crystal	space group	system	method	remark	result	experiment
413 MAX phase Ti4AlN3	-	-1.2% biaxial strain parallel to (0001)	DFT-PBEsol	-	volume per atom 11 Å³/atom	unstrained Ti4AlN3 (P63/mmc): volume 11.33 Å³/atom (diffraction)
Fe2Pt5Zn	I4/mmm, No. 139	-	DFT-PBEsol	-	E_form -0.3 eV per atom	-
Zr5In2Cd	I4/mmm, No. 139	-	PET-OMat-S (machine-learned potential)	-	C44 62.25 GPa; Hill-averaged Poisson ratio 0.303; longitudinal wave velocity of the polycrystalline aggregate 4.447 km/s; aggregate shear-wave velocity VS 2.364 km/s; elastic Debye temperature θD 279.3 K	-
tristrontium dibismuthide	R-3c, No. 167	-	DFT (r2SCAN)	-	calculated band gap 1.0 eV	-
CoAu5	Cmmm	-	WC	not the ground state	total magnetic moment per atom 0.3 Bohr magnetons per atom	-
C4H5NO4Te	P-1, No. 2	-	DD-RSH-CAM	-	calculated band gap 4.1 eV	-
AgCuIn2	P-6m2, No. 187	-	DFT-PBEsol	-	volume per atom 19 Å³/atom	-
UCu2P2O10	C2/m, No. 12	(010)-plane biaxial strain: +3%, cell clamped out of plane	hybrid DFT (HSE06)	-	total magnetic moment per atom 0.0 Bohr magnetons per atom	-
C28H14I2N4	P-1, No. 2	-	PET-MAD-S 1.6+D3(BJ) (machine-learned potential)	doubtful: it relaxed to a cell whose proportions differ from the given one's by over 8%	incompressibility 11 GPa	-
NiPtBi3	P21/m, No. 11	ε_[001] = +0.75%, uniaxial	DFT (r2SCAN)	-	mean density of states in a window of roughly ±0.2 eV centred on EF 0.473 states/eV per atom	-
ZrTiNi4Te6	Pm, No. 6	-	r²SCAN+rVV10	-	volume per atom 23 Å³/atom	-
Co7Ni2Cu	P3m1, No. 156	ε_[0001] = -2.4%, uniaxial	DFT (r2SCAN)	-	mean density of states in a window of roughly ±0.2 eV centred on EF 0.678 states/eV per atom; spin polarisation in the vicinity of the Fermi level -61.44 %; largest atomic spin magnetic moment 1.864 Bohr magnetons; ΔE vs. the undeformed cell 7.096 meV atom⁻¹; uniaxial stress σ (positive in tension) -8.649 GPa	-